First-principles data

Calculations on beta-cristobalite SiO2 (I-42d) (biaxially strained by -1% in the (001) plane) with PET-OMAD-S+D3(BJ) (machine-learned potential) yield a κl,avg (300 K) of 17.18 W m-1 K-1, a phonon thermal conductivity perpendicular to the c-axis at 300 K of 17.97 W m-1 K-1, a κph ∥ c at 300 K of 15.62 W m-1 K-1 and an isotopically pure lattice thermal conductivity κ_pure at 300 K, averaged over x, y and z of 17.22 W m-1 K-1. In experiments on unstrained SiO2 (amorphous, vitreous silica), the thermal conductivity is 1.4 W/(m K) (298 K). In experiments on unstrained SiO2 (quartz, P3121), the thermal conductivity is 12.1 W/(m K) (single crystal, along c, 298 K). In experiments on unstrained SiO2 (α-quartz, P3121), the thermal conductivity is 6.2 W/(m K) (single crystal, in the basal plane, 293 K).
With PET-OMat-S (machine-learned potential), we obtain for Al2AsSb (P-4m2) (at 2 GPa) a κl,avg (300 K) of 37.09 W m-1 K-1, a phonon thermal conductivity perpendicular to the c-axis at 300 K of 39.01 W m-1 K-1, a κph ∥ c at 300 K of 33.23 W m-1 K-1 and an isotopically pure lattice thermal conductivity κ_pure at 300 K, averaged over x, y and z of 37.68 W m-1 K-1.
With PET-OMat-S (machine-learned potential), we obtain for hexagonal CdTe a κl,avg (300 K) of 4.549 W m-1 K-1, a phonon thermal conductivity perpendicular to the c-axis at 300 K of 4.358 W m-1 K-1, a κph ∥ c at 300 K of 4.932 W m-1 K-1 and an isotopically pure lattice thermal conductivity κ_pure at 300 K, averaged over x, y and z of 4.617 W m-1 K-1. When CdTe (F-43m) is measured, the thermal conductivity is 7.5 W/(m K) (300 K).
With PET-OMat-S (machine-learned potential), we obtain for trigonal CaBe2P2 (P-3m1) a κl,avg (300 K) of 21.41 W m-1 K-1, a phonon thermal conductivity perpendicular to the c-axis at 300 K of 24.05 W m-1 K-1, a κph ∥ c at 300 K of 16.13 W m-1 K-1 and an isotopically pure lattice thermal conductivity κ_pure at 300 K, averaged over x, y and z of 22.05 W m-1 K-1.
Calculations on trigonal Mg3Sb2 (P-3m1) with PET-MAD-S 1.6 (machine-learned potential) yield a κl,avg (300 K) of 1.341 W m-1 K-1, a phonon thermal conductivity perpendicular to the c-axis at 300 K of 1.297 W m-1 K-1, a κph ∥ c at 300 K of 1.428 W m-1 K-1 and an isotopically pure lattice thermal conductivity κ_pure at 300 K, averaged over x, y and z of 1.353 W m-1 K-1. When it is measured, the thermal conductivity is 1.4 W/(m K) (300 K), the thermal conductivity is 1.55 W/(m K) (single crystal, in the basal plane, steady state below 300 K) and the thermal conductivity is 2.08 W/(m K) (295 K).
With PET-OMat-S (machine-learned potential), we obtain for K2S (Fm-3m) a κl,avg (300 K) of 2.957 W m-1 K-1 and an isotopically pure lattice thermal conductivity κ_pure at 300 K, averaged over x, y and z of 2.975 W m-1 K-1.
Calculations on tetragonal SiS2 with PET-OMat-S (machine-learned potential) yield a κl,avg (300 K) of 11.86 W m-1 K-1, a phonon thermal conductivity perpendicular to the c-axis at 300 K of 11.12 W m-1 K-1, a κph ∥ c at 300 K of 13.36 W m-1 K-1 and an isotopically pure lattice thermal conductivity κ_pure at 300 K, averaged over x, y and z of 12.03 W m-1 K-1.
With DFT (PBEsol), we obtain for fluorite CdF2 (Fm-3m) (-3% uniaxial strain along [001]) (remark: doubtful) a κl,avg (300 K) of 4.217 W m-1 K-1, a phonon thermal conductivity perpendicular to the c-axis at 300 K of 4.185 W m-1 K-1, a κph ∥ c at 300 K of 4.282 W m-1 K-1 and an isotopically pure lattice thermal conductivity κ_pure at 300 K, averaged over x, y and z of 4.229 W m-1 K-1. Measurements on unstrained CdF2 (Fm-3m) find a thermal conductivity of 4.4 W/(m K) (300 K, steady-state longitudinal heat flow) and a thermal conductivity of 4.3 W/(m K) (300 K).
With PET-OMat-S (machine-learned potential), we obtain for antifluorite Li2S (Fm-3m) a κl,avg (300 K) of 11.45 W m-1 K-1 and an isotopically pure lattice thermal conductivity κ_pure at 300 K, averaged over x, y and z of 11.92 W m-1 K-1.
Calculations on tetragonal rutile SnO2 (biaxially strained by +4.5% in the (001) plane) with PET-OMat-S (machine-learned potential) yield a κl,avg (300 K) of 22.04 W m-1 K-1, a phonon thermal conductivity perpendicular to the c-axis at 300 K of 13.34 W m-1 K-1, a κph ∥ c at 300 K of 39.44 W m-1 K-1 and an isotopically pure lattice thermal conductivity κ_pure at 300 K, averaged over x, y and z of 22.94 W m-1 K-1. In the lab, unstrained SnO2 (P42/mnm) shows a thermal conductivity of 30.4 W/(m K) (328 K). In the lab, unstrained SnO2 (rutile, P42/mnm) shows a thermal conductivity of 55 W/(m K) (in the basal plane). In the lab, unstrained SnO2 (tetragonal, P42/mnm) shows a thermal conductivity of 51.4 W/(m K) (single crystal, along c, 298 K, laser flash).
With PET-OMat-S+D3(BJ) (machine-learned potential), we obtain for GaAlO3 (R3m) a κl,avg (300 K) of 8.310 W m-1 K-1, a phonon thermal conductivity perpendicular to the c-axis at 300 K of 10.49 W m-1 K-1, a κph ∥ c at 300 K of 3.951 W m-1 K-1 and an isotopically pure lattice thermal conductivity κ_pure at 300 K, averaged over x, y and z of 8.342 W m-1 K-1.
Calculations on cubic CdSe (F-43m) (biaxially strained by +0.8% in the (111) plane) with DFT (PBEsol) yield a κl,avg (300 K) of 8.973 W m-1 K-1, a phonon thermal conductivity perpendicular to the c-axis at 300 K of 9.118 W m-1 K-1, a κph ∥ c at 300 K of 8.684 W m-1 K-1 and an isotopically pure lattice thermal conductivity κ_pure at 300 K, averaged over x, y and z of 9.276 W m-1 K-1. In experiments on unstrained CdSe (P63mc), the thermal conductivity is 9 W/(m K) (300 K, approximate). In experiments on unstrained CdSe (hexagonal, point group 6mm, P63mc), the thermal conductivity is 6.2 W/(m K) (single crystal, in the basal plane, 293 K) and the thermal conductivity is 6.9 W/(m K) (single crystal, along c, 293 K).
With PET-OMAD-S (machine-learned potential), we obtain for rhombohedral BaTiO3 (R3m) (at 7.5 gigapascals) a κl,avg (300 K) of 6.317 W m-1 K-1, a phonon thermal conductivity perpendicular to the c-axis at 300 K of 6.068 W m-1 K-1, a κph ∥ c at 300 K of 6.814 W m-1 K-1 and an isotopically pure lattice thermal conductivity κ_pure at 300 K, averaged over x, y and z of 6.340 W m-1 K-1. Experiment gives BaTiO3 (P4mm) at ambient pressure a thermal conductivity of 4.8 W/(m K) (250 K), a thermal conductivity of 5.5 W/(m K) (in the basal plane, 300 K, steady state) and a thermal conductivity of 4 W/(m K) (along c, 300 K, steady state).
With PET-OMat-S+D3(BJ) (machine-learned potential), we obtain for Al3PAs2 (P3m1) (+1% biaxial strain in the (10-10) plane) a κl,avg (300 K) of 48.88 W m-1 K-1, a phonon thermal conductivity perpendicular to the c-axis at 300 K of 54.08 W m-1 K-1, a κph ∥ c at 300 K of 38.48 W m-1 K-1 and an isotopically pure lattice thermal conductivity κ_pure at 300 K, averaged over x, y and z of 48.88 W m-1 K-1.
Calculations on c-BN (at 8 gigapascals) with DFT (PBEsol) yield a κl,avg (300 K) of 993.3 W m-1 K-1 and an isotopically pure lattice thermal conductivity κ_pure at 300 K, averaged over x, y and z of 2059 W m-1 K-1. Experimentally, BN (cubic, F-43m) at ambient pressure has a thermal conductivity of 6 W/(cm K) (polycrystal).
With PET-OMAD-S (machine-learned potential), we obtain for B3 ZnO (biaxially strained by +3% in the (111) plane) a κl,avg (300 K) of 44.52 W m-1 K-1, a phonon thermal conductivity perpendicular to the c-axis at 300 K of 46.97 W m-1 K-1, a κph ∥ c at 300 K of 39.60 W m-1 K-1 and an isotopically pure lattice thermal conductivity κ_pure at 300 K, averaged over x, y and z of 47.86 W m-1 K-1. In the lab, unstrained ZnO (P63mc) shows a thermal conductivity of 60 W/(m K) (300 K) and a thermal conductivity of 54 W/(m K) (single crystal, along c, 300 K). In the lab, unstrained ZnO (wurtzite, P63mc) shows a thermal conductivity of 60 W/(m K) (in the basal plane).
With DFT (PBEsol), we obtain for tetragonal ordered BeSe0.5S0.5 (P-4m2) (superlattice, 1/1 stacking) a κl,avg (300 K) of 85.58 W m-1 K-1, a phonon thermal conductivity perpendicular to the c-axis at 300 K of 94.99 W m-1 K-1, a κph ∥ c at 300 K of 66.75 W m-1 K-1 and an isotopically pure lattice thermal conductivity κ_pure at 300 K, averaged over x, y and z of 117.7 W m-1 K-1.
With PET-OMAD-S (machine-learned potential), we obtain for InAlN2 (P3m1) a κl,avg (300 K) of 78.36 W m-1 K-1, a phonon thermal conductivity perpendicular to the c-axis at 300 K of 87.02 W m-1 K-1, a κph ∥ c at 300 K of 61.03 W m-1 K-1 and an isotopically pure lattice thermal conductivity κ_pure at 300 K, averaged over x, y and z of 79.26 W m-1 K-1.
Calculations on NaCl-type SrS with DFT (PBEsol) yield a κl,avg (300 K) of 12.67 W m-1 K-1 and an isotopically pure lattice thermal conductivity κ_pure at 300 K, averaged over x, y and z of 12.78 W m-1 K-1.
With DFT (PBEsol), we obtain for rock-salt MgSe (Fm-3m) a κl,avg (300 K) of 11.95 W m-1 K-1 and an isotopically pure lattice thermal conductivity κ_pure at 300 K, averaged over x, y and z of 12.30 W m-1 K-1.
Calculations on β-SrCN2 (R-3m) (biaxially strained by +1.6% in the (0001) plane) with PET-OMAD-S (machine-learned potential) yield a κl,avg (300 K) of 7.959 W m-1 K-1, a phonon thermal conductivity perpendicular to the c-axis at 300 K of 7.977 W m-1 K-1, a κph ∥ c at 300 K of 7.923 W m-1 K-1 and an isotopically pure lattice thermal conductivity κ_pure at 300 K, averaged over x, y and z of 7.988 W m-1 K-1.
With PET-MAD-S 1.6 (machine-learned potential), we obtain for loellingite FeAs2 (uniaxially strained by +3% along [100]) a κl,avg (300 K) of 32.23 W m-1 K-1 and an isotopically pure lattice thermal conductivity κ_pure at 300 K, averaged over x, y and z of 32.49 W m-1 K-1.
Calculations on AlAs (uniaxially strained by -3% along [111]) with PET-OMat-S (machine-learned potential) yield a κl,avg (300 K) of 71.83 W m-1 K-1, a phonon thermal conductivity perpendicular to the c-axis at 300 K of 72.59 W m-1 K-1, a κph ∥ c at 300 K of 70.29 W m-1 K-1 and an isotopically pure lattice thermal conductivity κ_pure at 300 K, averaged over x, y and z of 71.83 W m-1 K-1. When unstrained AlAs (sphalerite, F-43m) is measured, the thermal conductivity is 84 W/(m K) (300 K). When unstrained AlAs (zincblende, F-43m) is measured, the thermal conductivity is 0.91 W/(cm K), or 91 W/(m K) (300 K).
Calculations on hexagonal Li3As (P6_3/mmc) (uniaxially strained by +3% along [0001]) with PET-OMat-S (machine-learned potential) yield a κl,avg (300 K) of 2.511 W m-1 K-1, a phonon thermal conductivity perpendicular to the c-axis at 300 K of 2.619 W m-1 K-1, a κph ∥ c at 300 K of 2.295 W m-1 K-1 and an isotopically pure lattice thermal conductivity κ_pure at 300 K, averaged over x, y and z of 2.518 W m-1 K-1.